DFT results

[HSE06] Pb7S6Se in R-3: calculated band gap = 0.90 eV
[LDA] Nb2TaAu2 in I4/mmm, on the lattice of Nb2VAu2: mean density of states in a window of roughly ±0.2 eV centred on EF = 0.672 states/eV per atom
[PBEsol] ScTiHf2Pd12 in I4/mmm, -1.5% uniaxial strain along [100]: mean density of states in a window of roughly ±0.4 eV centred on EF = 0.181 states/eV per atom, total energy per atom referenced to zero strain = 2.919 meV/atom, uniaxial normal stress (compression negative) = -4.253 GPa
[r²SCAN] CaMnIrGe2 in I-4m2: calculated band gap = 0.00 eV
[TM] Ca2Si3O8 in C2/m: median energy of optical transitions = 11.94 eV
[PBEsol] MnSiAl2 in I4/mmm: lowest optical phonon frequency at Γ (imaginary shown as negative) = 192.6 cm⁻¹
[r²SCAN+rVV10] TaPt2S2Se4 in P3m1: E_f = -0.63 eV atom⁻¹
[SevenNet-l3i5 (machine-learned potential)] Ir3CuAl4 in I4/mmm, I4/mmm order with 42% unlike pairs: energy relative to the P4/mmm ordering = 17.66 meV/atom
[LDA] CsRb3Mg2Sn2 in Pm: calculated Eg^dir = 0.326 eV
[rev-vdW-DF2] Sn3Br2I4 in P-3m1: cell volume per atom = 38.7 A^3/atom
[HSE06] Cu2GeS3 in Imm2, +1.5% biaxial strain in the (001) plane (remark: doubtful): calculated band gap = 0.60 eV; vs experimental value: unstrained Cu2GeS3 (Cc): band gap = 1.59 eV (exciton photoluminescence)
[HSE06] RbPbP in P6_3mc: calculated Eg^dir = 0.957 eV, directional harmonic mean hole mass ⟨1/mh*⟩⁻¹ = 0.452 m₀
[PBEsol] Nb4ZrC3 in P6_3/mmc: calculated band gap = 0.00 eV
[GAM] FeCu2 in Fmmm (remark: not the ground state): mean density of states in a window of roughly ±0.4 eV centred on EF = 1.200 states/eV per atom, largest on-site spin moment = 2.724 Bohr magnetons
[PBEsol] LiHfRhGe in F-43m: cell volume per atom = 14.6 A^3/atom
[r²SCAN] NbMoC2 in P-62m (remark: doubtful: the average over energy may be far from the value at the Fermi level itself, and can even change the other way): mean density of states in a window of roughly ±0.4 eV centred on EF = 0.552 states/eV per atom